Crystal & Symmetry & System & Method & Remark & Result & expt. \\
\hline
EuCdZnP2 (europium cadmium zinc phosphide) & P3m1, trigonal & -1.5% biaxial strain in the (11-20) plane & PW91 & - & net magnetic moment 1.40 μB per atom & - \\
YInGaN3 (yttrium indium gallium nitride) & C2/m, monoclinic & - & r²SCAN & - & hole mass (harmonic mean over directions) 0.680 m_e & - \\
CuAu-I ordered In0.5Ga0.5As & P-4m2, tetragonal & - & PBE+D4 & - & volume 25.8 Å³ per atom & - \\
GeHf3O8 & P-4m2, tetragonal & - & LAK & - & computed band gap 4.71 eV & - \\
ordered Sc0.5In0.5N & P4/mmm, tetragonal & +2.25% shear strain between [100] and [001] & WC & - & energy relative to the unstrained cell 2.443 meV/atom; shear stress 2.904 GPa & - \\
MnRh & Pm-3m & - & MACE-MPA-0 (machine-learned potential) & - & volume 14.2 Å³ per atom & volume = 14.20 Å³/atom (diffraction) \\
Sm-Mo-Fe compound SmMo2Fe10 & Immm, orthorhombic & - & GGA-PBE & - & volume 13.4 Å³ per atom & - \\
ordered Sc0.5Ga0.25Al0.25N & P3m1, trigonal & -3% biaxial strain in the (0001) plane & GW (G0W0 from PBEsol) & - & computed band gap 4.17 eV & - \\
ordered SnS0.6Se1.4 & Cm, monoclinic & +2.4% biaxial strain in the (010) plane & PET-OMat-S+D3(BJ) (machine-learned potential) & - & volume 25.9 Å³ per atom & - \\
wurtzite cadmium selenide & P63mc, hexagonal & - & CHGNet 0.3.0 (machine-learned potential) & - & volume 29.9 Å³ per atom & volume = 28.05 Å³/atom (diffraction) \\
Ru-Ir compound RuIr2 & P-3m1, trigonal & - & GGA-PBE & - & volume 14.2 Å³ per atom & - \\
ordered Ge0.25Si0.75O2 & Immm, orthorhombic & -1.5% biaxial strain in the (010) plane & GGA-PBEsol & - & longest distance from Si to its first shell of neighbours 1.832 Å; strain normal to the (010) plane 0.524 % & - \\
Ruddlesden-Popper barium orthoplumbate & I4/mmm, tetragonal & - & GGA-PBE & - & density 7.001 g/cm³; mean distance to the nearest neighbour 2.305 Å; lattice constant a 4.392 Å; lattice constant c 13.43 Å; mean distance from the Pb site to its 6 nearest neighbours 2.193 Å & density = 7.34 g/cm³ (tetragonal), a = 4.296, c = 13.3 Å (diffraction) \\
B-tantalum(V) oxide & - & - & vdW-DF-cx & - & computed band gap 3.07 eV & Ta2O5 (phase not stated): band gap = 3.9 eV \\
CaBi2O4 & Fd-3m & - & GGA-PBE & without LO-TO splitting & highest zone-center phonon frequency 487 cm⁻¹ & - \\
KTiSSe & Pmm2, orthorhombic & - & GGA-PBE & - & volume 30.7 Å³ per atom & - \\